When Nb₂TaCN₂ [Immm] is calculated with PET-OMat-S (machine-learned potential), the volume per atom is 11.2 Å³/atom. We ran r²SCAN on In₄Ga₃BAl₂Sb₁₀ [C2] and found that its volume per atom is 30.2 Å³/atom. We ran PBEsol+D3 on Hg₂ZnTe₃ (mercury zinc telluride) [Imm2] and found that its volume per atom is 32.3 Å³/atom. When Ga₂PAs [P3m1] is calculated with GGA-PBEsol, the volume per atom is 21.3 Å³/atom. We ran DFT-LDA on Co₂GeSi [P2₁] and found that its volume per atom is 11.1 Å³/atom. When GeSiCSn [P3m1] is calculated with SevenNet-l3i5 (machine-learned potential), the volume per atom is 18.8 Å³/atom. When AlGaAsSb [P3m1] is calculated with DFT-LDA, the volume per atom is 25.0 Å³/atom. When BiSbSe₂I₂ [P2₁/m] is calculated with PET-OMat-S+D3(BJ) (machine-learned potential), the volume per atom is 31.4 Å³/atom. We ran GGA-PBE on zirconium disilicide [Cmcm] and found that its volume per atom is 16.8 Å³/atom. Measurements on it find a volume of 16.71 Å³/atom (diffraction). When intermetallic PdIn₄ [Ccce] is calculated with MACE-MPA-0 (machine-learned potential), the volume per atom is 24.5 Å³/atom. We ran GGA-PBEsol on Ca₂I₃Br [C2/m] and found that its volume per atom is 38.0 Å³/atom. We ran MACE-MPA-0 (machine-learned potential) on Na4TiSnO6 [C2] and found that its volume per atom is 12.1 Å³/atom. When Sn₃Zn₂Mg₂GeO₁₂ [R3] is calculated with GGA-PBE, the volume per atom is 11.4 Å³/atom. We ran PET-OMat-S (machine-learned potential) on Ni2SiO4 [Fd-3m] and found that its volume per atom is 9.6 Å³/atom. In the lab, it shows a volume of 9.30 Å³/atom (296 K, diffraction). When TiTaRu2 [Pmma] is calculated with GGA-PBE, the volume per atom is 15.3 Å³/atom. When TaNb2N3 [R32] is calculated with r2SCAN+D3(BJ)-ATM+SOC, the volume per atom is 10.8 Å³/atom. When zinc-blende AlAs [F-43m] is calculated with GGA-PBEsol, the volume per atom is 22.9 Å³/atom. Experimentally, AlAs (F-43m) has a volume of 22.67 Å³/atom (diffraction). We ran r²SCAN on Li₂BrCl [P4/mmm] and found that its volume per atom is 18.7 Å³/atom. We ran GGA-PBE on SnPbSSe [R3m] and found that its volume per atom is 27.5 Å³/atom. We ran SevenNet-l3i5 (machine-learned potential) on In₃AlN₂P₂ [R3m] and found that its volume per atom is 19.1 Å³/atom. When rock salt lutetium monosulfide [Fm3̄m] is calculated with GGA-PBEsol, the volume per atom is 18.7 Å³/atom. In experiments on it, the volume is 18.85 Å³/atom (diffraction). When 10H-PbI2 [P3m1] is calculated with rev-vdW-DF2, the volume per atom is 42.4 Å³/atom. Experiment gives PbI2 (R-3m) a volume of 41.84 Å³/atom (diffraction). We ran GGA-PBE on D023-Ga₃Zr [I4/mmm] and found that its volume per atom is 17.5 Å³/atom. We ran GGA-PBE on Hg₂Cd₃S₃Se₂ [R3m] and found that its volume per atom is 27.8 Å³/atom.